formula, theory, calculated Eg (G0W0) [eV], expt.
layered perovskite KLaTiO4, G0W0@r²SCAN, 4.71, band gap = 4.09 eV (powder)